Compound  Space group  Case  measured  Theory  Remark  Result
MoWS₂Se₂  #156  ε_biax = -1.2% in the (0001) plane  -  GFN1-xTB (tight binding)  -  lowest zone-centre optic mode frequency (negative when imaginary) 22.95 cm⁻¹
Zr2TiPdSi4  Pm  -  -  r2SCAN  -  smallest first-neighbour distance of silicon 2.495 Å; first-shell Si bond distance (max.) 3.380 Å
Ni₈CoFe₂Mn  #123  -  -  PET-OMat-S (machine-learned potential)  -  modulus of rigidity (Hill average) 91.78 GPa; E_Hill 231.4 GPa; elastic stiffness coefficient c11 226.4 GPa; elastic stiffness coefficient c12 131.1 GPa; elastic stiffness coefficient c13 123.7 GPa; elastic stiffness coefficient c33 239.8 GPa
beta-tin monoselenide  #63  ε_biax = +1.5% in the (010) plane  unstrained SnSe (orthorhombic, Pnma): hole mass 0.15 m_e (density-of-states)  LAK  -  directionally averaged hole effective mass (harmonic mean) 0.134 m0
barium oxide  #129  -  -  LDA  -  lowest zone-centre optic mode frequency (negative when imaginary) 118.8 cm⁻¹
SnSi₂CGe₂  #156  -  -  r2SCAN+rVV10  -  V/N 18.2 Å^3/atom
Ag₄CaAs₂  #166  -  -  PBE  -  density of electronic states g(E) within roughly 0.2 eV on either side of the Fermi level 0.109 states/eV per atom
CuGaCd  Pmmm  -0.75% biaxial strain in the (001) plane  -  PBEsol  -  first-shell Cu bond distance (max.) 2.753 Å
LaAs₃O₈  #8  -  -  WC  -  theoretical Eg 1.80 eV
Li6SbBi  R-3m  +0.5% biaxial strain in the (0001) plane  -  PBEsol  -  V/N 17.9 Å^3/atom
zirconium silicon sulfide  #129  ε_biax = +1% in the (001) plane  -  revPBE  -  strain energy 2.421 meV/atom; avg. in-plane stress (+ = tension) 2.216 GPa
Ti₃ZrO₈  #65  -  -  PBE  -  directionally averaged hole effective mass (harmonic mean) 2.761 m0
LaKSiS₄  #11  ε_biax = +2.4% in the (001) plane  -  PBEsol  -  theoretical Eg 2.58 eV
Zr₃SrBa₂O₉  #65  external pressure of 5 GPa  -  rigid-ion Morse (force field)  -  V/N 14.3 Å^3/atom
Zr₃Hf₃N₄  #12  -1.5% [001] uniaxial strain  -  PET-OMAD-S (machine-learned potential)  -  strain energy 2.654 meV/atom; σ (uniaxial, tension positive) -4.131 GPa
NiCo  #227  -  NiCo (alloy, Fm-3m): saturation moment per atom 1.235 μB (magnetic induction)  PBEsol  -  net magnetization 1.11 μB per atom
RuW₃  #10  -  -  revTPSS  -  density of electronic states g(E) within roughly 0.2 eV on either side of the Fermi level 0.844 states/eV per atom; mean Fermi velocity ⟨vF⟩ 4.525 10⁵ m/s
cubic calcium ruthenium trioxide  -  -  -  PBEsol  not the ground state; doubtful  net magnetization 0.29 μB per atom
NbY₂Te₂S  #164  -  -  revPBE  -  theoretical Eg 0.00 eV
CsCl-type AuTi  -  -  -  PBEsol  -  net magnetization 0.36 μB per atom
GaAlO3  Pmn21  -  GaAlO3 (alloy, R-3c): band gap 6.45 eV (film, XPS energy-loss onset)  HSE06@PBE  -  theoretical Eg 4.36 eV
NaCu3O2  R-3m  -  -  PBEsol  -  lowest zone-centre optic mode frequency (negative when imaginary) 66.65 cm⁻¹
Ga₇Te₁₀  #155  ε_biax = +2% in the (0001) plane  -  PBE  -  directionally averaged hole effective mass (harmonic mean) 2.437 m0; strain energy 2.128 meV/atom; avg. in-plane stress (+ = tension) 0.604 GPa
Mg2AsCl  R3m  -3% biaxial strain in the (0001) plane  -  PBE+D3  -  V/N 25.6 Å^3/atom